Computed values

formula  space group  case  experiment  method  remark  result
2H-barium nickelate  -  Rh<sub>Ni</sub> defect, substitution level 1/6  -  r2SCAN  -  unit cell dimension a 5.665 Å; unit-cell edge length c 4.836 Å; ⟨d⟩ from the doped site to its 6 NNs 1.990 Å; relative change in mean atomic volume 1.746 %
Cu<sub>2</sub>CoCrO<sub>4</sub>  #12  F<sub>O</sub> defect (next to 3 Co and 1 Cu), substitution level 1/16  -  PBEsol  -  unit cell dimension a 4.901 Å; b-axis length 2.900 Å; unit-cell edge length c 11.43 Å; ⟨d⟩ from the doped site to its 4 NNs 1.996 Å; relative change in mean atomic volume 1.254 %
CoNi<sub>6</sub>Cu  #123  Ag<sub>Ni</sub> defect (next to 4 Co and 8 Ni), substitution level 1/24  -  r2SCAN  -  unit cell dimension a 3.524 Å; unit-cell edge length c 6.998 Å; ⟨d⟩ from the doped site to its 12 NNs 2.544 Å; relative change in mean atomic volume 2.111 %
PbFCl-type calcium hydride chloride  #129  Lu<sub>Ca</sub> defect, substitution level 1/8  -  r2SCAN  -  unit cell dimension a 3.730 Å; unit-cell edge length c 7.261 Å; ⟨d⟩ from the doped site to its 4 NNs 2.117 Å; relative change in mean atomic volume 0.867 %
Sc8C3O  R-3m  -  -  r2SCAN  -  unit cell dimension a 6.583 Å; unit-cell edge length c 16.28 Å
InBi (indium bismuthide)  #129  Au<sub>In</sub> defect, substitution level 1/16  -  PBEsol  -  unit cell dimension a 4.829 Å; unit-cell edge length c 4.956 Å; ⟨d⟩ from the doped site to its 12 NNs 3.384 Å; relative change in mean atomic volume -1.353 %
Al<sub>4</sub>Hf<sub>2</sub>ZrC<sub>6</sub>  #160  Sn<sub>Al</sub> defect (site 3 of 4), substitution level 1/16  -  r2SCAN  -  unit cell dimension a 3.328 Å; unit-cell edge length c 49.27 Å; ⟨d⟩ from the doped site to its 4 NNs 2.173 Å; relative change in mean atomic volume 1.034 %
La<sub>2</sub>Pd<sub>4</sub>AgSb<sub>3</sub>  #21  Bi<sub>Sb</sub> defect (5-fold site), substitution level 1/9  -  r2SCAN  -  unit cell dimension a 6.531 Å; b-axis length 6.536 Å; unit-cell edge length c 10.55 Å; ⟨d⟩ from the doped site to its 5 NNs 2.787 Å; relative change in mean atomic volume 0.779 %
Pb<sub>2</sub>CdSeTe<sub>2</sub>  #12  -  -  HSE06  -  unit cell dimension a 14.77 Å; b-axis length 4.425 Å; unit-cell edge length c 12.63 Å; calculated density 7.654 g/cm3; ⟨d<sub>NN</sub>⟩ 2.971 Å; interaxial angle β in the conventional cell 115.1 deg
Zr3W3N4  C2  -  -  r2SCAN  -  unit cell dimension a 9.143 Å; b-axis length 5.312 Å; unit-cell edge length c 6.074 Å; calculated density 11.50 g/cm3; ⟨d<sub>NN</sub>⟩ 2.123 Å; interaxial angle β in the conventional cell 120.4 deg
Pa<sub>3</sub>P<sub>4</sub>  #220  Cl<sub>P</sub> defect, substitution level 1/16  -  r2SCAN  -  unit cell dimension a 8.299 Å; ⟨d⟩ from the doped site to its 9 NNs 3.013 Å; relative change in mean atomic volume 0.247 %
PdCuIn<sub>4</sub>  #97  -  -  r2SCAN  -  unit cell dimension a 6.646 Å; unit-cell edge length c 5.405 Å
Sr2CaPd4In3  C222  -  -  r2SCAN  -  unit cell dimension a 6.672 Å; b-axis length 6.715 Å; unit-cell edge length c 10.93 Å
tausonite (STO)  -  In<sub>Sr</sub> defect, substitution level 1/8  -  r2SCAN  -  unit cell dimension a 3.905 Å; ⟨d⟩ from the doped site to its 12 NNs 2.768 Å; relative change in mean atomic volume -0.145 %
ScOBr (scandium oxybromide)  #59  -  a = 3.551, b = 3.954, c = 8.7 Å (on the paper's own axes)  r2SCAN+D3(BJ)  -  unit cell dimension a 3.546 Å; b-axis length 3.937 Å; unit-cell edge length c 8.671 Å; calculated density 3.865 g/cm3; ⟨d<sub>NN</sub>⟩ 2.265 Å; average layer spacing d<sub>avg</sub> 8.671 Å
Pt<sub>3</sub>Ni<sub>4</sub>  #160  Pd<sub>Ni</sub> defect (site 2 of 4), 6.25% Pd substitution  -  PBEsol  -  unit cell dimension a 2.660 Å; unit-cell edge length c 44.10 Å; ⟨d⟩ from the doped site to its 12 NNs 2.634 Å; relative change in mean atomic volume 1.021 %
Lu<sub>3</sub>NiPd<sub>2</sub>Pb<sub>3</sub>  #174  -  -  r2SCAN  doubtful: the k-mesh, or the interpolation on it, may be too coarse  unit cell dimension a 7.548 Å; unit-cell edge length c 3.869 Å
V<sub>5</sub>Ir<sub>4</sub>Pt  #123  -  -  r2SCAN  -  unit cell dimension a 2.727 Å; unit-cell edge length c 18.46 Å; calculated density 14.75 g/cm3; ⟨d<sub>NN</sub>⟩ 2.656 Å; smallest interatomic separation 2.640 Å
Cu<sub>2</sub>CdSiS<sub>2</sub>Se<sub>2</sub>  #5  -  -  r2SCAN  -  unit cell dimension a 11.87 Å; b-axis length 5.591 Å; unit-cell edge length c 5.600 Å
SrMgZn  #187  Cd<sub>Zn</sub> defect, substitution level 1/12  -  r2SCAN  -  unit cell dimension a 4.862 Å; unit-cell edge length c 4.324 Å; ⟨d⟩ from the doped site to its 3 NNs 2.881 Å; relative change in mean atomic volume 0.680 %
Sc<sub>4</sub>RhCo<sub>2</sub>Zn  #166  -  -  r2SCAN  -  unit cell dimension a 4.540 Å; unit-cell edge length c 22.37 Å
Co<sub>5</sub>B<sub>2</sub>Si  #69  Pt<sub>Co</sub> defect (3-fold site), substitution level 1/20  -  r2SCAN  -  unit cell dimension a 7.814 Å; b-axis length 7.846 Å; unit-cell edge length c 9.867 Å; ⟨d⟩ from the doped site to its 3 NNs 2.253 Å; relative change in mean atomic volume 2.278 %
Ag<sub>2</sub>HfS<sub>2</sub>Se  #12  -  -  HSE06  -  unit cell dimension a 19.59 Å; b-axis length 3.848 Å; unit-cell edge length c 7.378 Å; calculated density 6.418 g/cm3; ⟨d<sub>NN</sub>⟩ 2.474 Å; interaxial angle β in the conventional cell 90.82 deg
Al<sub>2</sub>S<sub>3</sub> (aluminium sulfide)  #36  -  Al2S3 (β, P63mc): density = 2.47 g/cm³  r2SCAN+D3(BJ)  -  unit cell dimension a 3.587 Å; b-axis length 18.54 Å; unit-cell edge length c 5.847 Å; calculated density 2.565 g/cm3; ⟨d<sub>NN</sub>⟩ 2.258 Å; average distance between S and its 3 nearest neighbours 2.346 Å
Mn<sub>3</sub>N<sub>2</sub> (manganese(II) nitride)  #123  Fe<sub>Mn</sub> defect (5-fold site), substitution level 1/24  -  r2SCAN  -  unit cell dimension a 2.957 Å; unit-cell edge length c 12.05 Å; ⟨d⟩ from the doped site to its 5 NNs 2.107 Å; relative change in mean atomic volume -0.384 %
IrN<sub>2</sub> (iridium pernitride)  #14  Lu<sub>Ir</sub> defect, substitution level 1/12  -  r2SCAN  -  unit cell dimension a 4.876 Å; b-axis length 4.938 Å; unit-cell edge length c 4.902 Å; ⟨d⟩ from the doped site to its 6 NNs 2.230 Å; relative change in mean atomic volume 2.434 %
ordered Ti<sub>0.5</sub>Hf<sub>0.5</sub>Pd<sub>3</sub>  #123  -  -  r2SCAN  -  unit cell dimension a 3.940 Å; unit-cell edge length c 7.876 Å; calculated density 11.75 g/cm3; ⟨d<sub>NN</sub>⟩ 2.765 Å; average distance between Ti and its 12 nearest neighbours 2.767 Å
Li<sub>2</sub>ZnGeO<sub>4</sub> (lithium zinc germanate)  #31  -  -  r2SCAN  -  unit cell dimension a 6.229 Å; b-axis length 5.465 Å; unit-cell edge length c 5.025 Å
Y<sub>6</sub>P<sub>3</sub>TeSe<sub>2</sub>  #2  As<sub>P</sub> defect (site 2 of 2), substitution level 1/9  -  r2SCAN  -  unit cell dimension a 4.067 Å; b-axis length 8.278 Å; unit-cell edge length c 9.221 Å; ⟨d⟩ from the doped site to its 6 NNs 2.860 Å; relative change in mean atomic volume 0.437 %
Ca<sub>2</sub>MgCo<sub>2</sub>  #12  -  -  PBEsol  -  unit cell dimension a 10.01 Å; b-axis length 4.996 Å; unit-cell edge length c 4.429 Å; calculated density 3.721 g/cm3; ⟨d<sub>NN</sub>⟩ 2.644 Å; average distance between Co and its 3 nearest neighbours 2.500 Å
In<sub>7</sub>Sn<sub>3</sub>  #186  Mg<sub>In</sub> defect (6-fold site), substitution level 1/28  -  PBEsol  -  unit cell dimension a 10.23 Å; unit-cell edge length c 5.917 Å; relative change in mean atomic volume 0.324 %
2H β-gallium(II) selenide  -  Ti<sub>Ga</sub> defect, substitution level 1/16  -  r2SCAN+D3(BJ)  -  unit cell dimension a 3.767 Å; unit-cell edge length c 16.11 Å; ⟨d⟩ from the doped site to its 4 NNs 2.487 Å; relative change in mean atomic volume 0.599 %